DFT results

Formula; Space group; System; Method; Remark; Result; experimental value
orthorhombic RhRu11; #25; -; DFT (PBE); -; density of states within about 0.4 eV of the Fermi energy 0.886 states/eV per atom; -
TiSTe; -; sheet, +1% biaxial strain in its plane; PBE+SOC; -; "strain energy Es 1.375 meV per atom; mean normal membrane stress (tension positive) 0.688 N/m"; -
trigonal WSSe; #164; -; rev-vdW-DF2; -; "C33 51.27 GPa; C44 15.11 GPa; Poisson's ratio (Hill) 0.215"; -
rhombohedral YOF; R-3m; -; PET-OMat-S (machine-learned potential); -; min. optical phonon freq. at Γ (imag. as negative) 131.7 1/cm; -
MnP-type NiSi; -; at 1.5 GPa; DFT (PBEsol); -; cell volume per atom 11.7 A^3/atom; NiSi (Pnma) at ambient pressure: volume = 12.15 Å³/atom (diffraction)
ZnSnS2; P4mm; -; rev-vdW-DF2; doubtful; density of states within about 0.2 eV of the Fermi energy 0.179 states/eV per atom; -
CaTiO2Te; P4/mmm; -; MACE-MPA-0 (machine-learned potential); -; cell volume per atom 18.3 A^3/atom; -
trigonal Zn2CuO3; #156; -; LAK; -; computed VBM–CBM gap 0.00 eV; -
trigonal Cd6S5Se; #156; -; DFT (PBEsol); -; enthalpy of formation -0.61 eV per atom; -
cubic perovskite HfPbO3; -; at 6 GPa; DFT-LDA; -; effective mass of electrons 0.26 mₑ; -
trigonal ordered W0.5Mo0.5Te2; #164; +0.75% biaxial strain in the (0001) plane; rev-vdW-DF2; -; "unit cell dimension a 3.561 Å; unit-cell parameter c 28.07 Å; ρ 8.512 g/cm³; average nearest-neighbor distance ⟨dNN⟩ 2.739 Å; minimum distance from Te to its nearest neighbors 2.736 Å; longest center-to-vertex distance in the Te coordination polyhedron 2.741 Å"; -
CaSnSe2; R-3m; -; MACE-MPA-0 (machine-learned potential); -; "arithmetic mean of the Voigt and Reuss shear moduli 25.27 GPa; aggregate Young's modulus Y (VRH) 64.65 GPa; C11 80.12 GPa; C12 27.10 GPa; C13 37.15 GPa; C33 76.59 GPa"; -
CaMnBi2; P4/nmm; +4.5% shear strain between [110] and [001]; r2SCAN meta-GGA; not the ground state; "density of states within about 0.2 eV of the Fermi energy 0.541 states/eV per atom; degree of spin polarisation around EF -26.17 %; maximum local spin moment 4.130 μB"; unstrained CaMnBi2 (P4/nmm): ordered moment = 3.68 μB (single crystal, for Mn, 50 K, single-crystal neutron diffraction)
orthorhombic V3YBa2O8; #65; -; PBE+U; -; "unit cell dimension a 5.619 Å; b lattice parameter 5.659 Å; unit-cell parameter c 12.00 Å"; -
trigonal Sn2ZrSiO8; #156; on the lattice of TiSn2SiO8; DFT (PBEsol); -; effective mass of electrons 0.74 mₑ; -
monoclinic ordered Sc0.5In0.5N; #12; +3.38% shear strain between [100] and [010]; DFT (PBEsol); -; "average nearest-neighbor distance ⟨dNN⟩ 2.228 Å; minimum distance from Sc to its nearest neighbors 2.199 Å; longest center-to-vertex distance in the Sc coordination polyhedron 2.332 Å"; -